{"formula": "V2Sn", "sg": "I4/mmm", "case": "at 3 GPa", "xc": "DFT-r2SCAN", "cell volume per atom [Å3/atom]": 15.4}
{"formula": "TaVPd2Al2", "sg": "P-4m2, tetragonal", "xc": "vdW-DF3-opt2", "min. optical phonon freq. at Γ (imag. as negative) [1/cm]": 129.0}
{"formula": "Al2Cu", "sg": "C2/m, monoclinic", "xc": "DFT-PBEsol", "near-Fermi-level density of states (DOS, window half-width ≈ 0.2 eV) [states/eV per atom]": 0.306, "ħω_p (directional average) [eV]": 8.305, "direction-averaged resistivity scaling figure of merit (ρ0λ) [10⁻¹⁶ Ω m²]": 8.178}
{"formula": "SnHfSi2O8", "sg": "Cmm2, orthorhombic", "case": "same cell size and shape as SnGeSi2O8", "xc": "AM05", "calculated electronic band gap [eV]": 3.26}
{"formula": "PbSr3S4", "sg": "P4/mmm, tetragonal", "xc": "DFT-PBEsol", "εs": 38.3}
{"formula": "In2AlAs2Sb", "sg": "Imm2, orthorhombic", "xc": "DFT-PBEsol", "θD from the mean sound velocity [K]": 249.5}
{"formula": "zinc-blende InN", "case": "[110] axis strained uniaxially by -1%", "xc": "DFT-PBEsol", "strain energy [meV atom⁻¹]": 0.765, "σ (uniaxial, tension positive) [GPa]": -1.459}
{"formula": "AuGa2AlAs4", "sg": "I-42m, tetragonal", "xc": "DFT-r2SCAN", "formation energy from the elements [eV atom⁻¹]": -0.24}
{"formula": "VWRhPt", "sg": "Pmmm, orthorhombic", "xc": "HSE12s", "calculated electronic band gap [eV]": 0.00}
{"formula": "CuNi2Co3", "sg": "P4/mmm, tetragonal", "xc": "DFT-r2SCAN", "remark": "without LO-TO splitting", "ω_max(Γ) [1/cm]": 279}
{"formula": "AgAcPH", "sg": "P4/nmm", "xc": "mBEEF", "calculated electronic band gap [eV]": 0.36}
{"formula": "Ir5Pt", "sg": "Cmmm", "xc": "DFT-PBEsol", "B0 [GPa]": 368}
{"formula": "PbHg2ZnTe4", "sg": "P-4m2", "xc": "PBEsol+D3(BJ)", "cell volume per atom [Å3/atom]": 34.9}
{"formula": "V2Ir3", "sg": "I4/mmm, tetragonal", "xc": "HISS", "remark": "without LO-TO splitting", "ω_max(Γ) [1/cm]": 331}
{"formula": "CdHg3ZnS5", "sg": "R3m, rhombohedral", "case": "at p = 1 GPa", "xc": "DFT-r2SCAN", "a-axis lattice constant [Å]": 4.069, "lattice parameter c [Å]": 50.55, "ρ_calc [g/cm^3]": 6.458, "mean NN distance [Å]": 2.471, "minimum first-shell coordination distance d_min of Cd [Å]": 2.514, "maximum first-shell Cd–neighbour separation r_max [Å]": 2.517}
{"formula": "Pb2Cd2SSe3", "sg": "Pm, monoclinic", "case": "applied [001]–[010] shear of +3.6%", "xc": "PET-MAD-S 1.6 (machine-learned potential)", "strain energy [meV atom⁻¹]": 2.026, "shear stress τ [GPa]": 0.723}
{"formula": "SnGe4Se4Te", "sg": "R3m", "case": "-0.75% biaxial strain in the (0001) plane", "xc": "SevenNet-l3i5 (machine-learned potential)", "min. optical phonon freq. at Γ (imag. as negative) [1/cm]": 28.12}
{"formula": "ScTi2N", "sg": "Cmmm, orthorhombic", "xc": "DFT-PBEsol", "remark": "without LO-TO splitting", "ω_max(Γ) [1/cm]": 624}
{"formula": "MgHgTe2", "sg": "P-4m2, tetragonal", "xc": "DFT-PBEsol", "cell volume per atom [Å3/atom]": 33.9}
{"formula": "1T-SnS2", "case": "[11-20] axis strained uniaxially by +2.4%", "xc": "DD-RSH-CAM", "calculated smallest direct gap [eV]": 2.830, "experiment": "unstrained SnS2 (CdI2 type (C6), P-3m1): smallest direct gap = 2.88 eV (direct transition, optical absorption)"}
{"formula": "Ba2OsInO6", "sg": "Fm-3m, cubic", "xc": "DFT-HSE06", "remark": "not the ground state", "cell volume per atom [Å3/atom]": 13.9}
{"formula": "InBi", "sg": "P4/nmm, tetragonal", "xc": "DFT-PBEsol", "remark": "without LO-TO splitting", "ω_max(Γ) [1/cm]": 117}
{"formula": "BaRhNiGa2", "sg": "I-4m2, tetragonal", "xc": "DFT-r2SCAN", "near-Fermi-level density of states (DOS, window half-width ≈ 0.2 eV) [states/eV per atom]": 0.377, "ħω_p (directional average) [eV]": 3.942, "Drude plasma frequency for light polarized in the basal plane [eV]": 3.658, "ħω_p,c [eV]": 4.457, "direction-averaged resistivity scaling figure of merit (ρ0λ) [10⁻¹⁶ Ω m²]": 19.22, "(ρλ)_ab [10⁻¹⁶ Ω m²]": 22.52}
{"formula": "TiRhPt", "sg": "Imm2", "xc": "PET-OMAD-S (machine-learned potential)", "B0 [GPa]": 223}
{"formula": "Pb4SiGe3", "sg": "P3m1, trigonal", "case": "biaxially strained by -2.25% in the (10-10) plane, cell otherwise fixed", "xc": "SevenNet-0 (machine-learned potential)", "strain energy [meV atom⁻¹]": 7.705, "average in-plane stress (σxx + σyy)/2 (tensile > 0) [GPa]": -1.730}
{"formula": "BaSrMg2Si2", "sg": "P4mm, tetragonal", "xc": "DFT-PBEsol", "cell volume per atom [Å3/atom]": 26.3}
{"formula": "SnSi2", "sg": "I-4m2, tetragonal", "xc": "DFT-r2SCAN", "remark": "without LO-TO splitting", "ω_max(Γ) [1/cm]": 444}
{"formula": "Y2Ir2Cu", "sg": "Immm, orthorhombic", "case": "[010] axis strained uniaxially by -4.5%", "xc": "DFT-r2SCAN", "near-Fermi-level density of states (DOS, window half-width ≈ 0.2 eV) [states/eV per atom]": 0.651, "strain energy [meV atom⁻¹]": 17.69, "σ (uniaxial, tension positive) [GPa]": -6.469}
{"formula": "AuPbAsO4", "sg": "P-1, triclinic", "xc": "DD-RSH-CAM", "calculated smallest direct gap [eV]": 4.337}
{"formula": "Mg3CdTe4", "sg": "P-43m", "case": "-1.5% uniaxial strain along [111], other dimensions held", "xc": "DFT-HSE06", "calculated smallest direct gap [eV]": 2.686, "strain energy [meV atom⁻¹]": 1.625, "σ (uniaxial, tension positive) [GPa]": -0.964, "experiment": "Mg3CdTe4 (alloy, F-43m): band gap = 2.8 eV (film)"}
{"formula": "NaLi2AuI4", "sg": "I-42m", "xc": "DFT-PBEsol", "θD from the mean sound velocity [K]": 92.31}
{"formula": "CsCl-type RhIn", "sg": "Pm-3m", "case": "-1% biaxial strain in the (001) plane", "xc": "r2SCAN+rVV10", "near-Fermi-level density of states (DOS, window half-width ≈ 0.2 eV) [states/eV per atom]": 0.424, "mean carrier speed at the Fermi energy [10⁵ m/s]": 5.217, "strain energy [meV atom⁻¹]": -1.583, "average in-plane stress (σxx + σyy)/2 (tensile > 0) [GPa]": 0.872}